First-principles data

GaI$_{2}$ (space group C2) by DFT (LDA) -> cell volume per atom 35.3 A^3/atom [experiment: GaI2 (R3c): volume 39.97 Å³/atom (diffraction)]
LaSc$_{2}$Rh$_{9}$ (space group C2/m), Ni substitutional on Rh ($\mathrm{Ni_{Rh}}$) (12-fold site), 1 out of 27 by WC (remark: doubtful: it includes the strain energy of another functional's geometry) -> substitution energy -0.08 eV
V$_{6}$CoRh (space group Pm$\bar{3}$) by DFT (PBEsol) -> cell volume per atom 12.6 A^3/atom
MnPdTe$_{4}$ (space group C2/m), (010)-oriented surface, 4.0 Å thick layer by DFT (PBEsol) -> average DOS within approximately ±0.2 eV of the Fermi level 0.753 states/eV per atom, spin polarization ratio near the Fermi energy -11.93 %, maximum local spin moment 3.126 Bohr magnetons